| crystal | space group | case | experiment | method | remark | result |
|---|---|---|---|---|---|---|
| Ga$_{5}$CoY | P4/mmm | - | - | PBE | - | cell volume per atom 17.4 Å3/atom |
| beta-quartz GeO$_{2}$ | - | external pressure of 4 GPa | - | optB88-vdW | doubtful | direction-averaged hole mass m$_{h}$ (harmonic mean) 2.467 m₀ |
| BiAgCs$_{2}$Br$_{6}$ | P4/mmm | under uniaxial strain of +1.5% in the [100] direction | - | PBEsol | - | cell volume per atom 36.3 Å3/atom |
| NiPtLiF$_{6}$ | P4$_{2}$nm | - | - | PBE+U | - | a-axis lattice constant 4.678 angstrom; length of lattice vector c 9.803 angstrom |
| β-Si$_{3}$N$_{4}$ | - | -0.5% (10$\bar{1}$0) biaxial strain | unstrained Si3N4 (P63/m): a = 7.609, c = 2.908 Å (diffraction); unstrained Si3N4 (β, P63/m): density 3.2 g/cm³ (whisker) | PBEsol | - | length of lattice vector c 2.904 angstrom; theoretical density 3.171 g/cm3; mean distance to the closest neighbouring atom 1.738 angstrom; min. Si–1NN distance 1.736 angstrom; longest Si bond length in the first coordination shell 1.746 angstrom; (10$\bar{1}$0) out-of-plane strain 0.381 % |
| In$_{3}$Lu | Pm$\bar{3}$m | - | - | PBE+D3 | doubtful | mean Fermi velocity ⟨v$_{F}$⟩ 7.537 10⁵ m/s |
| rhombohedral TiBaO$_{3}$ | R3m | - | TiBaO3 (tetragonal, P4mm): smallest direct gap 3.13 eV (single crystal, 298 K, from k^2 extrapolation, optical absorption edge) | PBEsol | - | theoretical minimum direct band gap 3.030 eV |
| FeNi$_{3}$ | R$\bar{3}$m | - | FeNi3 (Cu3Au type, Pm-3m): saturation moment per atom 1.2 μB (ordered, approximate) | LDA | - | net magnetic moment μ 1.07 μB per atom |